First-principles data

a hybrid's calculation of manganese's light (HSE06 ΔSCF on r2SCAN+U's structure, scaled to measurement) gives MgZn$_2$S$_3$ (space group Cmc2$_1$) a photon energy of Mn(II) emission of 2.193 eV. a hybrid's calculation of manganese's light (HSE06 ΔSCF on r2SCAN+U's structure, scaled to measurement) predicts that barium magnesium tantalate (space group P-3m1) has a photon energy of Mn(II) emission of 1.81 eV. a hybrid's calculation of manganese's light (HSE06 ΔSCF on r2SCAN+U's structure, scaled to measurement) gives Sr3Ga2O6 (space group R-3c) a photon energy of Mn(II) emission of 2.203 eV. a hybrid's calculation of manganese's light (HSE06 ΔSCF on r2SCAN+U's structure, scaled to measurement) predicts that CaSbS$_2$Br (space group C2/m) has a photon energy of Mn(II) emission of 1.875 eV. a hybrid's calculation of manganese's light (HSE06 ΔSCF on r2SCAN+U's structure, scaled to measurement) gives CdZn$_3$Ge$_4$N$_8$ (space group P1) a photon energy of Mn(II) emission of 2.133 eV. a hybrid's calculation of manganese's light (HSE06 ΔSCF on r2SCAN+U's structure, scaled to measurement) gives ZnBeO$_2$ (space group I-42d) a photon energy of Mn(II) emission of 2.204 eV. a hybrid's calculation of manganese's light (HSE06 ΔSCF on r2SCAN+U's structure, scaled to measurement) predicts that CaLa$_2$GeO$_6$ (space group P2$_1$/c) has a photon energy of Mn(II) emission of 1.897 eV. a hybrid's calculation of manganese's light (HSE06 ΔSCF on r2SCAN+U's structure, scaled to measurement) gives thallium magnesium fluoride (space group P6$_3$/mmc) a photon energy of Mn(II) emission of 2.23 eV. a hybrid's calculation of manganese's light (HSE06 ΔSCF on r2SCAN+U's structure, scaled to measurement) predicts that Ba2CaTeO6 (space group Fm-3m) has a photon energy of Mn(II) emission of 2.354 eV. a hybrid's calculation of manganese's light (HSE06 ΔSCF on r2SCAN+U's structure, scaled to measurement) gives Mg$_2$CdZnSe$_4$ (space group I-42m) a photon energy of Mn(II) emission of 2.205 eV. a hybrid's calculation of manganese's light (HSE06 ΔSCF on r2SCAN+U's structure, scaled to measurement) gives MgZnSeS (space group R3m) a photon energy of Mn(II) emission of 2.209 eV. a hybrid's calculation of manganese's light (HSE06 ΔSCF on r2SCAN+U's structure, scaled to measurement) predicts that cubic zinc selenide has a photon energy of Mn(II) emission of 2.153 eV.